DFT results

At the DFT (r2SCAN) level, AlInN2 [Pmc21, No. 26] (remark: without LO-TO splitting) shows a highest optical phonon frequency at Γ of 724 cm⁻¹.
Measurements on SnBi2Te4 (R-3m) find a highest zone-centre phonon of 131 cm⁻¹ (single crystal, Raman at 514 nm). At the r²SCAN+rVV10 level, SnBi2Te4 [R-3m, No. 166] (remark: without LO-TO splitting) shows a highest optical phonon frequency at Γ of 143 cm⁻¹.
At the DFT (r2SCAN) level, potassium copper phosphate [Cmce, No. 64] (remark: without LO-TO splitting) shows a highest optical phonon frequency at Γ of 1203 cm⁻¹.
According to r²SCAN+U+rVV10, K2Co(CO3)2·4H2O [P21/c, No. 14] (remark: without LO-TO splitting) has a highest optical phonon frequency at Γ of 3385 cm⁻¹.
According to DFT (r2SCAN), NbSr5N4F2 [Amm2, No. 38] (remark: has imaginary modes; without LO-TO splitting) has a highest optical phonon frequency at Γ of 758 cm⁻¹.
According to r²SCAN+rVV10, SnSb2Se5 [P1, No. 1] (remark: without LO-TO splitting) has a highest optical phonon frequency at Γ of 247 cm⁻¹.
According to r²SCAN+rVV10, Zr3HfS8 [R-3m, No. 166] (remark: without LO-TO splitting) has a highest optical phonon frequency at Γ of 332 cm⁻¹.
At the r²SCAN+rVV10 level, Ba5As4 [Cmce] (remark: without LO-TO splitting) shows a highest optical phonon frequency at Γ of 211 cm⁻¹.
According to r²SCAN+rVV10, Sn2Sb2Te5 [P-3m1] (remark: without LO-TO splitting) has a highest optical phonon frequency at Γ of 162 cm⁻¹.
At the DFT (r2SCAN) level, La3AuGeS7 [P63] (remark: without LO-TO splitting) shows a highest optical phonon frequency at Γ of 414 cm⁻¹.
At the DFT (r2SCAN) level, lanthanum zinc titanate [R-3, No. 148] (remark: has imaginary modes; without LO-TO splitting) shows a highest optical phonon frequency at Γ of 721 cm⁻¹.
At the DFT (r2SCAN) level, MoDyO4Br [P-1, No. 2] (remark: without LO-TO splitting) shows a highest optical phonon frequency at Γ of 963 cm⁻¹.
At the r²SCAN+U level, WCaSbO6 [C2/c, No. 15] (remark: has imaginary modes; without LO-TO splitting) shows a highest optical phonon frequency at Γ of 715 cm⁻¹.
At the DFT (r2SCAN) level, Ag5CaSbO6 [P-31c, No. 163] (remark: without LO-TO splitting) shows a highest optical phonon frequency at Γ of 648 cm⁻¹.
According to DFT (r2SCAN), Cr4AlSe8 [F-43m, No. 216] (remark: without LO-TO splitting) has a highest optical phonon frequency at Γ of 339 cm⁻¹.
According to r²SCAN+U, NiSbBO5 [C2/c, No. 15] (remark: has imaginary modes; without LO-TO splitting) has a highest optical phonon frequency at Γ of 952 cm⁻¹.
At the DFT (r2SCAN) level, Au2PtMgO4 [P2/m, No. 10] (remark: without LO-TO splitting) shows a highest optical phonon frequency at Γ of 649 cm⁻¹.
According to r²SCAN+rVV10, AgNb2F12 [P-1] (remark: without LO-TO splitting) has a highest optical phonon frequency at Γ of 735 cm⁻¹.
Experimentally, LiGaTe2 (I-42d) has a highest zone-centre phonon of 340 cm⁻¹ (Raman and infrared spectra). At the r²SCAN+rVV10 level, chalcopyrite lithium gallium telluride [I-42d, No. 122] (remark: without LO-TO splitting) shows a highest optical phonon frequency at Γ of 324 cm⁻¹.
According to DFT (r2SCAN), Sr3GeO5 [I4cm, No. 108] (remark: without LO-TO splitting) has a highest optical phonon frequency at Γ of 790 cm⁻¹.
At the DFT (r2SCAN) level, BaGa2Ge2O8 [C2/c] (remark: without LO-TO splitting) shows a highest optical phonon frequency at Γ of 922 cm⁻¹.
At the DFT (r2SCAN) level, kotoite (magnesium orthoborate) (remark: without LO-TO splitting) shows a highest optical phonon frequency at Γ of 1327 cm⁻¹.
According to DFT (r2SCAN), Sc4Y3LaO12 [Pm, No. 6] (remark: without LO-TO splitting) has a highest optical phonon frequency at Γ of 666 cm⁻¹.
According to DFT (r2SCAN), Bi2DyO4Cl [P4/mmm, No. 123] (remark: without LO-TO splitting) has a highest optical phonon frequency at Γ of 552 cm⁻¹.
At the r²SCAN+rVV10 level, BaSrCuS3 [Cmcm] (remark: has imaginary modes; without LO-TO splitting) shows a highest optical phonon frequency at Γ of 274 cm⁻¹.
At the DFT (r2SCAN) level, Ga2CaSe2S2 [Cccm, No. 66] (remark: without LO-TO splitting) shows a highest optical phonon frequency at Γ of 381 cm⁻¹.
At the DFT (r2SCAN) level, Ba2InO3F [P4/nmm] (remark: without LO-TO splitting) shows a highest optical phonon frequency at Γ of 583 cm⁻¹.
According to DFT (r2SCAN), MgBa4Si2N6 [Fddd, No. 70] (remark: without LO-TO splitting) has a highest optical phonon frequency at Γ of 863 cm⁻¹.
At the DFT (r2SCAN) level, MgLa6Ge2S14 [P3, No. 143] (remark: without LO-TO splitting) shows a highest optical phonon frequency at Γ of 427 cm⁻¹.
According to r²SCAN+rVV10, InSeS [P21/c, No. 14] (remark: without LO-TO splitting) has a highest optical phonon frequency at Γ of 345 cm⁻¹.
At the r²SCAN+rVV10 level, MoP2O8 [P21212] (remark: without LO-TO splitting) shows a highest optical phonon frequency at Γ of 1296 cm⁻¹.
At the DFT (r2SCAN) level, WTmO4Cl [P-1, No. 2] (remark: without LO-TO splitting) shows a highest optical phonon frequency at Γ of 1003 cm⁻¹.